DFT results

We ran PBE0@PBE on a sheet of InGa5Te6 (-2.4% biaxial strain in its plane) and found that its EA is 2.86 eV.
When cubic InP [F-43m] is calculated with rev-vdW-DF2, the cell volume per atom is 26.0 Å3/atom. As measured, InP (F-43m) has a volume of 25.41 Å³/atom (diffraction).
We ran PBE+U on Li3Cr2O5 [Cm] and found that its cell length a is 9.245 Å, its b lattice parameter is 4.036 Å, its lattice constant c is 6.358 Å and its conventional unit-cell parameter β is 132.0 degrees.
We ran PBE on NiPO3 [C2/m] and found that its magnetization M is 0.00 μB per atom.
We ran GLLB-SC on Cd3PbS2Se2 [Pm] and found that its directionally averaged hole effective mass (harmonic mean) is 0.977 m_0.
We ran optB88-vdW on TiNbCN [R3m] and found that its density of electronic states g(E) within roughly 0.2 eV on either side of the Fermi level is 0.345 states/eV per atom and its avg. Fermi velocity vF is 6.256 10⁵ m/s.
We ran r2SCAN on SrAl2HfO6 [I-42m] and found that its formation energy from the elements is -3.36 eV atom⁻¹.
We ran PBE+D3(BJ) on Na2Bi2O3Se [Imm2] and found that its directionally averaged hole effective mass (harmonic mean) is 0.854 m_0.
When PbZrO2Se [P4/mmm] (at 5 GPa) is calculated with PBEsol, the wavenumber of the lowest-lying optical phonon at the Brillouin zone centre (negative if imaginary) is -211.4 cm^-1.
We ran LAK on Al3Ga5N8 [Pmm2] (remark: doubtful: it includes the strain energy of another functional's geometry) and found that its formation energy from the elements is -0.62 eV atom⁻¹.
We ran r2SCAN on Ge2Sb2S2Te3 [Cm] (at 2 GPa) and found that its cell volume per atom is 27.8 Å3/atom.
When PbGe4 [I-4m2] is calculated with MACE-MPA-0 (machine-learned potential), the bulk modulus B0 is 49 GPa.
When InS [P63/mmc] (on the lattice of InSe) is calculated with PBE+D3(BJ), the wavenumber of the lowest-lying optical phonon at the Brillouin zone centre (negative if imaginary) is 13.35 cm^-1.
When a two-dimensional crystal of AlN (-1.6% uniaxial strain along a shortest lattice vector) is calculated with PBE0@PBE, the calculated direct gap Eg,dir is 5.534 eV.
We ran LDA on a sheet of MoReS4 (-0.8% biaxial strain in its plane) and found that its work function φ is 4.70 eV.
We ran r2SCAN on a two-dimensional crystal of GeSb2Te4 (-0.5% uniaxial strain in its plane, at right angles to a shortest lattice vector) (remark: doubtful) and found that its E_vac − E_VBM is 4.65 eV.